| compound | symmetry | system | theory | volume [Å³ per atom] | observed |
|---|---|---|---|---|---|
| Pb2SnTiO6 | P4/mmm | - | DFT (PBE) | 13.2 | - |
| PdTe2 | P-3m1 | - | DFT (PBEsol) | 24.4 | volume 23.90 Å³/atom (113 K, diffraction) |
| NbP | I41md | -1% uniaxial strain along [110] | WC | 15.6 | - |
| RuCo3Si4 | R3 | +0.75% biaxial strain parallel to (0001) | DFT (PBE) | 11.7 | - |
| GaAlO3 | R32 | - | DFT (PBE) | 9.4 | - |
| GeSSe | P3m1 | - | DFT-LDA | 20.0 | - |
| AlGa2PAs2 | Imm2 | - | GFN1-xTB (tight binding) | 22.7 | - |
| CdCl2 | P63mc | - | PET-MAD-S 1.6+D3(BJ) (machine-learned potential) | 24.7 | CdCl2 (R-3m): volume 24.94 Å³/atom (diffraction) |
| RbCs4Cl3Br2 | P4/mmm | - | DFT (PBEsol) | 34.7 | - |
| body-centered cubic Nb | - | - | PET-MAD-S 1.6 (machine-learned potential) | 18.2 | volume 17.98 Å³/atom (diffraction) |
| CsPbBr2Cl | P4/mmm | -2% biaxial strain in the (110) plane | AM05 | 38.6 | - |
| PdCuNiSn | F-43m | at 7.5 gigapascals | PET-OMAD-S (machine-learned potential) | 13.5 | - |
| ZrWN2 | R-3m | - | DFT (PBEsol) | 10.8 | - |
| ZrS | P4/nmm | - | revPBE | 18.2 | volume 19.88 Å³/atom (diffraction) |
| Zr3PtS8 | R-3m | -3% biaxial strain parallel to (11-20) | PET-OMat-S (machine-learned potential) | 21.7 | - |
| TaNbO5 | Pmn21 | - | MACE-MPA-0+D3(BJ) (machine-learned potential) | 14.3 | - |
| Ba2SrTi3O9 | Cmmm | - | rigid-ion Morse (force field) | 12.6 | - |
| TiSn2Se6 | R-3 | -0.5% biaxial strain parallel to (0001) | PBE+D3(BJ) | 23.8 | - |
| PbGeAs2 | R3m | - | PET-OMAD-S+D3(BJ) (machine-learned potential) | 28.0 | - |
| AlVS4 | Cmmm | - | DFT (PBEsol) | 17.8 | - |
| Ca | I4/mmm | - | DFT (PBEsol) | 40.4 | Ca (Fm-3m): volume 43.34 Å³/atom (diffraction) |
| Cd2Al3GaS8 | C2 | +3% biaxial strain parallel to (010) | r2SCAN meta-GGA | 23.2 | - |
| 2H-AlP | - | -1% biaxial strain parallel to (0001) | DFT (PBE) | 20.8 | - |
| TiMoC | I-4m2 | - | PET-OMat-S (machine-learned potential) | 13.0 | - |
| TiTa2NbC4 | C2/m | +2% uniaxial strain along [100] | DFT (PBEsol) | 10.8 | - |
| W3MoS6Se2 | Imm2 | - | PET-MAD-S 1.6+D3(BJ) (machine-learned potential) | 18.6 | - |
| WP | P-6m2 | - | DFT-LDA | 14.0 | WP (Pnma): volume 14.39 Å³/atom (diffraction) |
| CrTi2N3 | P-3m1 | - | MACE-MPA-0 (machine-learned potential) | 9.1 | - |
| TiMo3S4Se4 | Pmm2 | +3% biaxial strain parallel to (010) | DFT-LDA | 19.2 | - |
| GeSiO4 | P21212 | at 4 GPa | PET-OMAD-S (machine-learned potential) | 8.3 | - |
| SnGe | I-4m2 | +0.8% biaxial strain parallel to (001) | r2SCAN meta-GGA | 29.1 | - |
| MgLuIn3Tl3 | P-4m2 | +1% biaxial strain parallel to (001) | DFT (PBE) | 26.5 | - |